Computed values

In2AuSrGe in No. 107, +1% uniaxial strain along [110] by HSE06 → lowest optical phonon at the zone centre (negative if imaginary) 55.43 cm⁻¹
NiZrSi in No. 186 by PBEsol → elastic constant C33 237.6 GPa, elastic constant C44 119.3 GPa, Drude plasma energy (mean over directions) 1.953 eV, Drude plasma energy (in the basal plane) 2.145 eV, Drude plasma energy (along c) 1.494 eV, resistivity times mean free path, ρλ (mean over directions) 41.72 10⁻¹⁶ Ω m²
B2Cl3I3 in No. 6 by rVV10 (remark: without LO-TO splitting) → highest zone-center phonon 872 cm⁻¹
FeLaC in No. 129 by PBEsol+DMFT → largest lasting moment of a d shell in the paramagnet 0.252 μB, largest instantaneous moment of a d shell 1.730 μB, mass enhancement of the quasiparticles 1.194
MgGa2ZnBa in No. 119 by BEEF-vdW → volume 24.8 Å³ per atom
Ca2ZnO3 in Cmc21 by PBEsol (remark: doubtful) → hole mass (harmonic mean over directions) 2.011 m_e
Ni3VSe4 in No. 215 by r2SCAN → density of states within about 0.2 eV of the Fermi level 1.209 states/eV per atom
BiY2La2Sb in No. 74 by r2SCAN → density of states within about 0.4 eV of the Fermi level 0.895 states/eV per atom, highest zone-centre vibration of the computed cell 178.9 cm⁻¹, energy of mixing from LaYBi and LaYSb in the P4/nmm structure 2.004 meV/atom
AlCu2PdPt2Ti3 in No. 38 by r2SCAN → volume 14.6 Å³ per atom
AlPdO2 in No. 194 by SevenNet-l3i5 (machine-learned potential) (remark: without LO-TO splitting) → highest zone-center phonon 755 cm⁻¹
InTl2K3I6 in No. 8 by WC → volume 41.4 Å³ per atom
TaPd2Ni in P4/mmm by LDA → volume 13.8 Å³ per atom
Al2NiPt in No. 225 by r2SCAN → electron-phonon coupling constant λ 0.558, electrons' mean free path at 300 K 13.46 nm
scheelite-type SrMoO4 in I41/a by PET-OMat-S (machine-learned potential) → mean lattice thermal conductivity at 300 K 2.712 W/(m K), lattice thermal conductivity across the c axis at 300 K 2.937 W/(m K), lattice thermal conductivity along the c axis at 300 K 2.264 W/(m K), mean lattice thermal conductivity at 300 K with a single isotope of each element 2.760 W/(m K); vs observed: thermal conductivity = 0.041 W/(cm K) (scheelite, single crystal, along c), thermal conductivity = 4.2 W/(m K) (in the basal plane, 300 K), thermal conductivity = 4.2 W/(m K) (tetragonal, single crystal, along c, 300 K)
Ti3HfGe2C6 in No. 156 by PBEsol → elastic Debye temperature 438.8 K
zinc-blende ZnSe in F-43m by HSE12s → theoretical smallest direct gap 2.628 eV; vs observed: band gap = 2.7 eV (zincblende, 298 K)